* ScInGeSiO7 (space group P1): MACE-MPA-0 (machine-learned potential) formation enthalpy -2.55 eV per atom
* BaMgSe2O7 (space group Ama2): DFT-PBE calculated band gap 0.38 eV
* NaBaZrBiO6 (space group F-43m), +0.5% isotropic strain within the (001) plane: HSE06@PBE calculated minimum direct band gap 3.095 eV
* Sc4GaN5 (space group C2/m): DFT (r2SCAN) directionally averaged hole effective mass (harmonic mean) 0.459 m_0
* LuY2N3 (space group P-3m1): DFT-PBEsol average volume per atom 13.8 A^3/atom
* Ta2NbN3 (space group P-62m), -1% isotropic strain within the (0001) plane: DFT-PBEsol average volume per atom 10.5 A^3/atom
* ordered ZnS0.8Se0.2 (space group R3m), uniaxial strain ∥ [11-20]: -1.5%: DFT-PBE lattice parameter c 47.87 Å, density 4.283 g cm⁻³, ⟨dNN⟩ 2.364 Å, shortest Zn–neighbor distance in the first coordination shell 2.347 Å, maximum distance from Zn to its first-shell neighbors 2.482 Å, average transverse strain 0.423 %
* CuNiSn2 (space group P-3m1): PBE+rVV10L DOS near EF (about ±0.2 eV) 0.405 states/eV per atom, average electron speed at the Fermi level 8.397 10⁵ m/s
* ordered In0.25Ga0.75Sb (space group P-43m): mBJ calculated band gap 0.28 eV [experiment: In0.25Ga0.75Sb (alloy, F-43m): band gap 0.5 eV (polycrystal, 300 K, electrical and optical)]
* Pb2Sn4SSe5 (space group Cm), -1% uniaxial strain along [001]: DFT-PBE strain-induced change in total energy 0.253 meV per atom, uniaxial stress σ (positive in tension) -0.287 GPa
* Mg4Rh6Co3Pd (space group P6_3/mmc): DFT-PBE average volume per atom 15.7 A^3/atom
* TiSnS3Te (space group P3m1), +0.5% isotropic strain within the (0001) plane: PBE+D3(BJ) a 3.624 Å, lattice parameter c 11.92 Å, density 4.779 g cm⁻³, ⟨dNN⟩ 2.554 Å, shortest Sn–neighbor distance in the first coordination shell 2.570 Å, maximum distance from Sn to its first-shell neighbors 2.574 Å
* WHfS4, 2D form: PW91 DOS near EF (about ±0.2 eV) 0.533 states/eV per atom
* Mg10GeBi (space group C2), +0.8% isotropic strain within the (001) plane: DFT-PBE a 11.08 Å, lattice constant b 5.532 Å, lattice parameter c 9.523 Å, density 3.146 g cm⁻³, ⟨dNN⟩ 3.082 Å, shortest Bi–neighbor distance in the first coordination shell 3.211 Å
* HfSSe (space group P3m1): GW (G0W0 from PBE) calculated band gap 1.28 eV
* HfPdCo2Si4 (space group Pm), at 8 GPa: DFT (r2SCAN) DOS near EF (about ±0.2 eV) 0.371 states/eV per atom
* LiAg3O2 (space group R-3m): DFT-PBE (remark: without LO-TO splitting) top zone-centre optical mode 749 cm-1
* Hf3Zr4C2N5 (space group I4mm), +1.6% isotropic strain within the (001) plane: DFT-PBEsol ε⊥ (normal to the (001) plane) -0.631 %
* Y2O3 (space group P6/mmm), initial structure: P-62m: HSE06@PBE calculated minimum direct band gap 3.963 eV [experiment: Y2O3 (cubic, Ia-3): band gap 5.6 eV]
* Mg3CdO4 (space group Pm-3m), -1.5% biaxial strain in the (111) plane: DFT (r2SCAN) (remark: doubtful) directionally averaged hole effective mass (harmonic mean) 0.720 m_0
* InN (space group F-43m), +1% biaxial strain in the (111) plane: DFT-PBE strain-induced change in total energy 2.185 meV per atom, ⟨σ∥⟩ (tension positive) 2.466 GPa
* LiO (space group P-62m): PET-OMat-S (machine-learned potential) average volume per atom 8.4 A^3/atom [experiment: LiO (P63/mmc): volume 8.47 Å³/atom (diffraction)]
* NaYZr2O6 (space group Amm2), at 3 gigapascals: r²SCAN+D3(BJ) electron band mass 0.51 m_0
* WReS2Se2 (space group P-6m2), +2.25% isotropic strain within the (0001) plane: optB88-vdW DOS near EF (about ±0.2 eV) 0.652 states/eV per atom, ⟨σ∥⟩ (tension positive) 2.875 GPa